Simulation summary

crystal & symmetry & system & experimental value & method & remark & result \\
\hline
In4TeSeS2 & Pm & - & - & LDA & - & electron band mass 0.24 m0 \\
InGa2N3 & Cm & - & - & PBE & - & volume per atom 13.2 A^3/atom \\
ZrNbS$_{2}$Te$_{2}$ & - & 2D sheet & - & r²SCAN+rVV10 & - & N(E) within ~0.2 eV of E$_{F}$ 0.562 states/eV per atom \\
trigonal NbSiC$_{2}$ & P3m1 & - & - & PBEsol & - & volume per atom 12.2 A^3/atom \\
orthorhombic PbTiSrBaO$_{6}$ & Pmm2 & - & - & TPSS & doubtful & hole conductivity effective mass (directional harmonic mean) 1.195 m0 \\
orthorhombic ZrHfSi$_{2}$O$_{8}$ & C222 & - & - & PBEsol & - & volume per atom 11.4 A^3/atom \\
SnMgS$_{2}$ & - & 2D sheet, uniaxial ε = +1% along the shortest lattice translation & - & PBE+rVV10L & doubtful & ionization energy 6.12 eV \\
orthorhombic SnZrHf$_{2}$O$_{8}$ & Amm2 & - & - & PBE & - & electron band mass 0.63 m0 \\
orthorhombic Ni$_{2}$Ir$_{3}$Ge$_{2}$Si$_{3}$ & Cmmm & - & - & PBE+D3(BJ) & - & volume per atom 13.7 A^3/atom \\
trigonal Se & P3$_{2}$21 & (11-20) in-plane biaxial strain of +3.6%, no out-of-plane cell relaxation & unstrained Se (hexagonal selenium, P3121): band gap 1.8 eV (quoted experimental value) & PBE+D3 & - & calculated bandgap 0.37 eV \\
kagome LuMn6Sn6 & P6/mmm & spins alternating (0001) planes & - & PBEsol & - & total magnetic moment per atom 0.00 μB/atom \\
monoclinic AlIn$_{5}$P$_{6}$ & Pm & biaxially strained by -0.5% in the (001) plane & - & PBE & - & calculated E$_{g}$^dir 0.786 eV \\